Computed values

Compound; Symmetry; System; Functional; Remark; Calculated band gap [eV]; expt.
HoMoO4Cl; C2/m; -; HSE06; 4f levels left out; 3.76; -
Cs4Sb2O5; Cm; -; HSE06+D3; -; 3.80; -
Ba2LuBiO6; R-3; -; G0W0 with spin-orbit coupling; -; 3.52; -
CaPt3O6; Cmmm; -; HSE06; -; 1.11; -
Hg3TeS2; C2; -; r²SCANh; -; 1.83; -
Pr7InNb8O32; C2; -; HSE06; 4f levels left out; 4.86; -
Cu2SiTeSe2; Imm2; -; HSE06; -; 0.94; -
Ag2Al2Te3Se; C2; -; HSE06; -; 2.07; -
Ti3W2O12; Pbcn; -; HSE06; -; 3.76; -
FeIrO4; I41md; -; HSE06; -; 0.53; -
MgCdTeSe; R3m; -; HSE06+D3; -; 1.92; -
zinc monoselenide (ZnSe); -; -; DD-RSH-CAM with spin-orbit coupling; -; 2.98; band gap = 2.82 eV
LaHBr2; P63/mmc; -; HSE06; -; 4.89; -
Sr3Rh(CN)3; P63/m; -; r²SCAN; -; 0.98; -
HgCd4Te5; I-4; -; HSE06; -; 1.17; HgCd4Te5 (alloy, F-43m): band gap = 1.05 eV (300 K, optical transmission)
Ba2YAg5S6; C2/m; -; HSE06; -; 2.20; -
magnesium silver antimonide (MgAgSb); F-43m; -; HSE06; -; 0.00; MgAgSb (I-4c2): band gap = 0.16 eV (estimate from experiment)
Ca7Pt24GeO48; Cmmm; -; GGA-PBEsol; -; 0.00; -
Cr5Se8; C2/m; -; r²SCAN+rVV10; -; 0.00; -
SrLa2Al2O7; Cmcm; -; HSE06; -; 4.70; -
Sr7W16SbO48; P1; -; HSE06; -; 1.13; -
CuMgO2; Cmme; -; r²SCAN+rVV10; -; 0.49; -
Cu2GeTeS2; Cc; -; r²SCANh; -; 0.53; -
In7Ga8Al16CrO48; C2; -; HSE06; -; 3.62; -
DyZnPO; R-3m; -; HSE06; 4f levels left out; 1.96; -
Y3Pd(PO4)4; P1; -; HSE06; -; 2.62; -
Ti3Ge2; P4/mbm; spin-unpolarized; r²SCAN; -; 0.00; -
Pb3ZrTi2O9; Pmm2; -; HSE06; -; 3.48; -
Pd2Se3; Pmmn; -; DD-r²SCANH with spin-orbit coupling; -; 0.67; -
Fe64InSi63; Pm-3m; -; r²SCAN; -; 0.00; -
Li2SrRh; Pmmn; -; r²SCAN; -; 0.00; -
Cd5Te4S; R3m; -; QSGW; -; 1.70; -